Computed values

DFT-PBE gives rock-salt indium(III) nitride (Fm-3m) (at 3 GPa) a density of states within about 0.2 eV of the Fermi level of 0.017 states/eV per atom. HSE06@PBE gives Al3 N8 Ta3 (P-6) (at 15 GPa) a calculated band gap of 2.02 eV. DFT-r2SCAN predicts that Nb2 O6 Pb1 Sr1 (P4/mmm) has a density of 7.216 g/cm³, a mean distance to the nearest neighbour of 2.185 Å, a lattice constant a of 4.043 Å, a lattice constant c of 8.118 Å and a mean distance from the Nb site to its 6 nearest neighbours of 2.024 Å. DFT-PBEsol predicts that ordered Hf0.25Zr0.75O2 (Pmm2) (-2.4% uniaxial strain along [010]) has a longest distance from O to its first shell of neighbours of 2.600 Å and a mean transverse strain of 0.859 %. DFT-r2SCAN predicts that Cd1 Hg2 Se3 (P3m1) has a calculated band gap of 0.00 eV. rSCAN gives Al1 O6 Pb2 Ta1 (Fm-3m) (remark: doubtful: it includes the strain energy of another functional's geometry) an energy of formation of -2.48 eV/atom. DFT-PBEsol gives ordered In0.5Ga0.5P0.5Sb0.5 (Pmm2) (on the lattice of InGaAsSb) a shear modulus (Hill average) of 28.96 GPa and a Young's modulus (Hill average) of 71.16 GPa. DFT-PBEsol predicts that In2PSb (R3m) (at 6 GPa) (remark: doubtful) has a density of states within about 0.2 eV of the Fermi level of 0.050 states/eV per atom. DFT-r2SCAN predicts that O6 Pb1 Sr1 Ti2 (Imm2) (+3% uniaxial strain along [001]) has a volume of 12.5 Å³/atom. DFT-PBEsol gives CrAl3O6 (R3) a density of 4.297 g/cm³, a mean distance to the nearest neighbour of 1.874 Å, a lattice constant a of 4.830 Å, a lattice constant c of 13.14 Å and a mean distance from the Cr site to its 6 nearest neighbours of 1.978 Å. SevenNet-0 (machine-learned potential) predicts that Cu3 Ni1 Pt2 (Cm) has a lowest optical phonon at the zone centre (negative if imaginary) of 53.85 cm⁻¹. DFT-PBEsol predicts that Cd3 S1 Te5 Zn3 (Cm) has a hole mass (harmonic mean over directions) of 0.184 m_e. GFN1-xTB (tight binding) predicts that ordered Hf0.25Ti0.75O2 (Cm) (+2.4% biaxial strain in the (010) plane, other dimensions held) (remark: doubtful) has a mean electron mass of 3.18 m_e. DFT-PBE gives β-MnNi a volume of 12.4 Å³/atom. Experimentally, MnNi (Pm-3m) has a volume of 13.23 Å³/atom (diffraction). MACE-MPA-0 (machine-learned potential) gives Ca1 O2 S1 Sn1 (P4/mmm) an elastic constant C44 of 26.28 GPa, a Poisson's ratio (Hill average) of 0.249, a longitudinal speed of sound in a polycrystal of 5.650 km/s, a transverse speed of sound in a polycrystal of 3.267 km/s and an elastic Debye temperature of 419.1 K. RPBE gives O6 Ru1 Sr2 Zr1 (P4/mmm) (at 2 GPa) (remark: doubtful) a net moment of 0.20 μB/atom. DFT-PBEsol gives C3 Hf2 Ta1 (Immm) a calculated band gap of 0.00 eV. PET-OMat-S (machine-learned potential) predicts that Al1 N2 Zr1 (P-3m1) has a lowest optical phonon at the zone centre (negative if imaginary) of 146.4 cm⁻¹. MACE-MPA-0 (machine-learned potential) predicts that C5 Si4 Ti1 (R3m) has an energy of formation of -0.20 eV/atom. DFT-PBE predicts that Cr1 Fe1 Lu1 O4 (R3m) has a volume of 12.3 Å³/atom. rSCAN gives Ge3As4 (P63) (remark: doubtful: it includes the strain energy of another functional's geometry) an energy relative to the P63/m structure of -34.27 meV/atom. SevenNet-l3i5 (machine-learned potential) predicts that Al1 Sb3 Sc2 (P-6m2) has a lowest optical phonon at the zone centre (negative if imaginary) of 51.85 cm⁻¹. DFT-PBE gives gray tin (elemental tin) (at 4 GPa) a density of states at the Fermi level of 0.036 states/eV per atom. DFT (LDA) gives ordered In0.8Al0.2P0.4Sb0.6 (Imm2) (-1% biaxial strain in the (001) plane) (remark: doubtful: the gap is so narrow that the bands may be crossed or inverted) a calculated band gap of 0.02 eV. PBE+U predicts that F7 Ni1 Sb1 Sn1 (Cmcm) has a volume of 14.9 Å³/atom. PET-OMat-S (machine-learned potential) gives ordered GeS0.2Se0.8 (R-3m) a lowest optical phonon at the zone centre (negative if imaginary) of -112.0 cm⁻¹. MACE-MPA-0 (machine-learned potential) gives Mg1 Mn6 Sn6 (P6/mmm) (-0.5% biaxial strain in the (0001) plane) a volume of 18.1 Å³/atom. DFT-PBEsol predicts that face-centered cubic titanium (+1.6% uniaxial strain along [110]) has a density of states within about 0.2 eV of the Fermi level of 1.671 states/eV per atom, a mean Fermi velocity of 3.513 10⁵ m/s, an energy relative to the unstrained cell of 1.124 meV/atom and a uniaxial stress, positive in tension of 1.734 GPa. PET-OMAD-S (machine-learned potential) predicts that ordered Zr0.75Ti0.25N (Pmmm) (+1.6% biaxial strain in the (010) plane) has an energy relative to the unstrained cell of 9.981 meV/atom and a mean in-plane stress, positive in tension of 8.569 GPa. DFT-HSE06 predicts that O5 Ti1 W1 (I4mm) (at 5 GPa) has a calculated band gap of 1.99 eV. DFT-PBEsol gives α-quartz silicon dioxide (+3.6% biaxial strain in the (0001) plane, other dimensions held) a static permittivity of 4.5. As measured, unstrained SiO2 (quartz, P3121) has a static permittivity of 4.3 (static). DFT-PBE predicts that Li3Al2 (R-3m) (+1.2% biaxial strain in the (11-20) plane) has a density of states within about 0.2 eV of the Fermi level of 0.198 states/eV per atom, an energy relative to the unstrained cell of 1.255 meV/atom and a mean in-plane stress, positive in tension of 1.172 GPa.